First-principles data

Within DFT-PBE, a (100)-oriented film of Pd₂Ni₃ (approx. thickness: 7 Å, orientation: {211} (parent cubic basis), substitution: Pt for outermost Pd) is found to have a work function of 5.11 eV.
Within revTPSS, the (11-20) surface of Pb2SnSe3 (space group P-3m1) (6.4 Å film) is found to have a work function of 4.01 eV.
Within DFT (r2SCAN), a Pd(110) slab (space group #225) (16.4 Å thick film) is found to have a work function of 4.83 eV. Measurements on it find a work function of 5.07 eV ((110) face, from a review of measurements).
Within DFT-PBE, the (001) surface of CoCrSi2 (space group P21) (13.7 Å film) is found to have a work function of 3.93 eV.
Within DFT-PBE, the (10-10) surface of Pd3PtTe4 (space group P-3m1) (3.6 Å film) is found to have a work function of 4.61 eV.
a TaWO₄(010) slab (space group #65) (10.7 Å thick film) was studied in DFT-PBEsol, where its work function equals 4.75 eV.
Within LDA+SOC, a (100)-oriented film of BaZn₂Sn₂ (thickness of about 7 Å, with substitution of the outermost Ba by Cs) is found to have a work function of 3.75 eV.
Within PBEsol+SOC, a rhombohedral Bi(0001) slab (space group #166) (11.6 Å thick film) is found to have a work function of 3.88 eV. As measured, Bi (rhombohedral, R-3m) has a work function of 4.34 eV.